tetragonal BaMnRhP₂ (#119) | AM05 | ΔHf: -0.95 eV/atom
Ba2Ag2Bi2SeS5 (Pm) | GGA-PBEsol | average electron effective mass: 0.34 m₀
orthorhombic In₃SbP₂As₂ (#38), lattice fixed to that of In₃GaP₂As₂ | PET-MAD-S 1.6 (machine-learned potential) (remark: without LO-TO splitting) | highest optical phonon frequency at Γ: 333 cm⁻¹
tetragonal TiSe₂ (#136) | GFN1-xTB (tight binding) (remark: doubtful: it relaxed to a cell whose proportions differ from the given one's by over 8%; without LO-TO splitting) | highest optical phonon frequency at Γ: 267 cm⁻¹
Hg2Zn2Se3Te (P-4m2) | Stillinger-Weber (force field) | K0: 56 GPa
CdSn4Se5 (I4/m) | r²SCAN (remark: doubtful: the cell's symmetry or starting geometry may have kept it from a lower structure) | ΔHf: -0.45 eV/atom
HfNi2Si2 (Fmmm) | DFT-LDA | N(E) within ~0.4 eV of EF: 0.540 states/eV per atom
cubic Mg₂Sc₆O (#225) | DFT-LDA | ΔHf: -0.76 eV/atom
tetragonal ZrVAg (#129), at 2.5 GPa | r²SCAN | a: 3.069 Å | c-axis length: 11.12 Å | ρ: 7.927 g/cc | mean nearest-neighbour (NN) spacing: 2.740 Å
VCu3 (P4/mmm) | r²SCAN | N(E) within ~0.4 eV of EF: 0.668 states/eV per atom
tetragonal ZrGeO₄ (#88), biaxially strained by +1.5% in the (001) plane, cell otherwise fixed | DSH | theoretical Eg^dir: 6.910 eV
Na3Ag2AuF6 (C2/m) | GGA-PBEsol | polycrystalline transverse sound velocity: 1.395 km/s | elastic Debye temperature θD: 190.2 K
orthorhombic Al₂NP (#31) | r²SCAN | V/N: 14.6 Å^3/atom
orthorhombic LaMoN₃ (#26) | DD-RSH-CAM+SOC | theoretical E_gap: 1.55 eV
tetragonal YTeCl (#129) | GGA-PBEsol | ΔHf: -1.82 eV/atom
triclinic InGaSb₂O₈ (#2) | SG4 | theoretical E_gap: 0.90 eV
hexagonal IrGa₂ (#189) | PET-MAD-S 1.6 (machine-learned potential) | G_Hill: 50.19 GPa | Young's modulus E in the Hill approximation: 136.2 GPa | elastic stiffness constant C11: 235.5 GPa | elastic stiffness constant C12: 168.2 GPa | elastic stiffness constant C13: 100.5 GPa | elastic stiffness constant C33: 227.1 GPa
Y2VAsO8 (I-4m2) | mBEEF | reciprocal of the direction-averaged inverse hole effective mass: 4.132 m₀ | ΔH_mix relative to YVO₄ (I41/amd) and YAsO₄ (I41/amd): -0.219 meV per atom
rhombohedral PbSnSeTe (#160) | PET-OMAD-S (machine-learned potential) (remark: without LO-TO splitting) | highest optical phonon frequency at Γ: 120 cm⁻¹
InPSnS (R3m) | r²SCAN | V/N: 26.1 Å^3/atom
orthorhombic Rb₂Cu₂HfS₄ (#21), uniaxial strain ε = +3% along [001] | AM05 | theoretical Eg^dir: 2.502 eV
Zr3NiAgCuAl3 (P-6) | SCAN (remark: doubtful: it includes the strain energy of another functional's geometry) | ΔHf: -0.57 eV/atom
orthorhombic ZrCu₂Si₂ (#69) | HSE | V/N: 14.3 Å^3/atom
W3Si2Ge4 (C2) | r²SCAN | avg. distance from Si to its 10 NNs: 2.681 Å | avg. distance from Ge to its 10 NNs: 2.691 Å
orthorhombic InAl₄As₄Sb (#44) | GGA-PBEsol | longitudinal sound speed in the polycrystalline material: 5.075 km/s | polycrystalline transverse sound velocity: 2.821 km/s | elastic Debye temperature θD: 319.4 K
MoRh2Cu (Pmmm) | HSE | N(E) within ~0.2 eV of EF: 0.426 states/eV per atom | average band velocity magnitude at EF: 7.242 10⁵ m/s
CaPd2AsP3 (Imm2), +2.4% biaxial strain in the (001) plane, other dimensions held | HSE12 | E_strain: 14.83 meV per atom | avg. in-plane stress (+ = tension): 4.716 GPa
rhombohedral BaTiF₆ (#166), uniaxial strain ε = +2.4% along [11-20] | r2SCAN+D3(BJ) | theoretical E_gap: 5.06 eV
orthorhombic CN (#58), +1% [010] uniaxial strain, lateral dimensions fixed | r²SCAN (remark: without LO-TO splitting) | highest optical phonon frequency at Γ: 1343 cm⁻¹; vs experiment: unstrained CN (Pbca): highest zone-centre phonon = 2340 cm⁻¹ (20 K, Raman spectroscopy)
K2SnNbO6 (Fm-3m) | MACE-MPA-0 (machine-learned potential) | V/N: 13.9 Å^3/atom
tetragonal CaGaN (#129) | HSE | N(E) within ~0.2 eV of EF: 0.120 states/eV per atom
trigonal NbVMo (#156) | HSE | N(E) within ~0.2 eV of EF: 0.895 states/eV per atom | average band velocity magnitude at EF: 5.009 10⁵ m/s | G_Hill: 68.97 GPa | Young's modulus E in the Hill approximation: 186.8 GPa | elastic stiffness constant C11: 317.8 GPa | elastic stiffness constant C12: 181.3 GPa; vs experiment: NbVMo (alloy, Im-3m): shear modulus = 61.1 GPa (Hill average of constants from in-situ neutron diffraction), Young's modulus = 167.9 GPa (Hill average of constants from in-situ neutron diffraction)